1. RhCo4(101) surface (space group I4/mmm), film 10.1 angstroms in thickness: BEEF-vdW work function 4.68 eV
2. Zr2Co12GaSi6 (space group Pm), dopants close together: DFT (PBEsol) interaction energy of the pair (negative for attraction) 0.422 eV
3. Cs3OsO4 (space group I4/mmm), neutral Cs vacancy (V_Cs) (4-fold site), 32-atom supercell: DFT (r2SCAN) mean outward shift of the defect site's first shell of neighbours 0.155 Å, largest shift of a host atom 1.260 Å
4. Au2Cu2Sn3Bi(11-20) surface (space group P3m1), film 4.3 angstroms in thickness: DFT (PBEsol) work function 4.43 eV
5. Li2CuRhO4 (space group P2/m), neutral Li vacancy (V_Li) (6-fold site), 32-atom supercell: DFT (r2SCAN) (remark: doubtful: the cells may be in different spin or electronic states, so their differences needn't come from the stated change) density of states within about 0.4 eV of the Fermi level 0.318 states/eV per atom, spin polarisation near the Fermi level -73.62 %
6. ZrPtGe (space group Pnma): rVV10 density of states within about 0.4 eV of the Fermi level 0.297 states/eV per atom
7. YScIrZn(110) surface (space group F-43m), film 7.1 angstroms in thickness: r2SCAN+SOC work function 3.53 eV
8. In2ZrTe3 (space group C2/m): DFT (LDA) formation energy -0.52 eV per atom
9. MgZn2SSe2(100) surface (space group I-4m2), film 9.9 angstroms in thickness: r2SCAN+SOC (remark: doubtful: it includes the strain energy of another functional's geometry) surface energy 0.48 J/m²
10. Au5Ag4In6 (space group Cm), Pb-for-Ag substitution (Pb_Ag) (site 3 of 4), site fraction 1/12: vdW-DF-C09 density of states within about 0.4 eV of the Fermi level 0.346 states/eV per atom
11. beta-Cr2N (space group P-31m), (10-10) surface, 4.1 Å film: DFT (PBEsol) surface energy 2.97 J/m²
12. In6As5Sb (space group P-1), neutral Li interstitial (Li_i), 24-atom supercell: DFT (PBEsol) density of states within about 0.4 eV of the Fermi level 0.432 states/eV per atom
13. Y2Pt2Pd4B (space group I4/mmm), Ti substituting for Y, 12.5% Ti: hybrid DFT (HSE06) density of states within about 0.4 eV of the Fermi level 0.366 states/eV per atom
14. YScCu (space group P4/nmm), neutral Cu vacancy, 24-atom cell: hybrid DFT (HSE06) density of states within about 0.4 eV of the Fermi level 0.835 states/eV per atom
15. Cu2HfP2 (space group P-3m1), Ta-for-Hf substitution (Ta_Hf), site fraction 1/6: r2SCAN+D3(BJ) density of states within about 0.4 eV of the Fermi level 0.200 states/eV per atom
16. Ba3CaAu (space group Pm-3m), neutral native Ba interstitial (Ba_i), 35-atom supercell: hybrid DFT (HSE06) (remark: doubtful: a label or description may not fit the structure that was computed) density of states within about 0.4 eV of the Fermi level 1.044 states/eV per atom
17. Sr2PdGa3 (space group P-6m2): DFT (PBEsol) volume 24.5 Å³ per atom
18. WFe2Al (space group P4/mmm): DFT (PBEsol) formation energy -0.21 eV per atom
19. La3NOS2 (space group C2/m): r2SCAN+D3(BJ) formation energy -2.72 eV per atom
20. Co4Pd8Ni3Pt (space group R3m): PET-OMat-S (machine-learned potential) formation energy 0.01 eV per atom
21. Ag2In5Sn(010) surface (space group Cm), film 6.4 angstroms in thickness: hybrid DFT (HSE06) (remark: doubtful: it includes the strain energy of another functional's geometry) surface energy 0.31 J/m²
22. Sr4Pt2Cu6PbAs7 (space group Cm), distant pair: HSE12s density of states within about 0.4 eV of the Fermi level 0.302 states/eV per atom
23. Y2Ag2Mg2Ga (space group Cm): DFT (r2SCAN) mean distance from Ga to its 5 nearest neighbours 2.774 Å, mean distance from Mg to its 5 nearest neighbours 2.844 Å
24. MgCuP(10-10) surface (space group P63mc), film 13.7 angstroms in thickness: MS0 work function 4.53 eV
25. CsRb2LaF6 (space group C2/m), (010) surface, 10.5 Å film: PET-MAD-S 1.6 (machine-learned potential) surface energy 0.27 J/m²
26. MoOCl4 (space group I4), F substituting for O, 1 in 4: DD-r2SCANH net spin moment of the cell 1 μB, largest spin moment on one atom 0.447 μB
27. GaAl4P4As(010) surface (space group Cm), film 7.8 angstroms in thickness: hybrid DFT (HSE06) electron affinity 4.08 eV
28. OsRuP4(110) surface (space group P2/m), film 5.0 angstroms in thickness: hybrid DFT (HSE06) (remark: doubtful: it includes the strain energy of another functional's geometry) surface energy 1.16 J/m²
29. CoPt3 (space group Pmmm): hybrid DFT (HSE06) magnetic moment 0.78 μB per atom; vs experiment: Co0.25Pt0.75 (Pm-3m): saturation moment per atom 0.7 μB
30. NbPtB (space group Cmcm): DFT (r2SCAN) lattice constant a 3.455 Å, lattice constant b 13.99 Å, lattice constant c 3.146 Å
31. TiPdNi2Ge2 (space group P4mm), Zn substituting for Ge (next to 4 Ni, 4 Pd and 1 Ti), 1 in 8: DFT (LDA) (remark: doubtful: it includes the strain energy of another functional's geometry) substitution energy 0.69 eV
32. HfZrV2S8 (space group C2/m), two-dimensional crystal, thickness 1 layer: HSE06+D3(BJ) (remark: doubtful: the cells may differ in a second way, such as a distortion that only some of them made, so their differences needn't come from the stated change) theoretical band gap 0.41 eV